DFT results

## C15 YIr₂, -1% biaxial strain in the (001) plane
PBEsol results
cell volume per atom: 17.4 A^3/atom
experiment: unstrained YIr2 (Fd-3m): volume 17.58 Å³/atom (diffraction)

## wolframite-type scandium orthoniobate (P2/c), -2% biaxial strain in the (001) plane
rSCAN results
theoretical direct gap Eg,dir: 3.777 eV
experiment: unstrained ScNbO4 (monoclinic wolframite-type, P2/c): band gap 4.8 eV (powder, UV-vis diffuse reflectance)

## titanium orthosilicate (F4̄3m), at 3 GPa
rigid-ion Morse (force field) results
cell volume per atom: 19.5 A^3/atom

## Fe₂PtNi (Cmmm)
LDA results
net spin moment: 1.53 μB per atom

## dititanium trioxide (R3̄m)
GW (G0W0 from PBE) results
theoretical bandgap energy: 2.43 eV
experiment: Ti2O3 (corundum, R-3c): band gap 0.1 eV (approximate, low-temperature insulating phase)

## germanium carbide (R3̄m), on the lattice of SiC
PBE results
elastic stiffness c44: 92.46 GPa

## α-gallium sesquioxide (R3̄c)
PBE results
hole eff. mass (directional harmonic avg.): 1.405 m0

## Al₂Rh (P4/mmm), +2.25% shear strain between [100] and [001]
PET-OMat-S (machine-learned potential) results
wavenumber of the lowest-lying optical phonon at the Brillouin zone centre (negative if imaginary): 180.9 cm⁻¹

## Ca₃SeTe₂ (P6̄m2)
PBEsol results
elastic stiffness c13: 24.11 GPa
elastic stiffness c33: 92.54 GPa
elastic stiffness c44: 25.15 GPa
VRH Poisson's ratio: 0.256
vL (polycrystal): 4.226 km s⁻¹
polycrystalline shear wave velocity: 2.419 km s⁻¹

## cobalt metal (Fm3̄m)
PBE results
N(E) within ~0.2 eV of EF: 1.192 states/eV per atom
average Fermi velocity: 3.679 10⁵ m/s
spin polarization ratio near the Fermi energy: -74.43 %
shear modulus (VRH average): 98.67 GPa
modulus of elasticity (Hill average): 254.9 GPa
elastic stiffness c11: 282.4 GPa
experiment: Young's modulus 199.7 GPa (β (fcc), 298 K), C11 225 GPa (298 K); Co (hcp, P63/mmc): shear modulus 76.4 GPa

## NaCoZr2Cl11 (C2/m)
PBE+U results
net spin moment: 0.20 μB per atom

## YCo₄Ga₈ (I4/mmm)
PBE results
formation enthalpy: -0.35 eV atom⁻¹

## KGdSeTe (R3m)
MACE-MPA-0+D3(BJ) (machine-learned potential) results
cell volume per atom: 31.8 A^3/atom

## Sb₂CS (R3m)
PBE results
wavenumber of the lowest-lying optical phonon at the Brillouin zone centre (negative if imaginary): 30.80 cm⁻¹

## Ni4SiGe3 (Pmn21), +3% uniaxial strain along [001]
vdW-DF-cx results
N(E) within ~0.4 eV of EF: 0.308 states/eV per atom

## zinc silicon nitride (P2₁/c), at 5 GPa
PBEsol results
cell volume per atom: 10.6 A^3/atom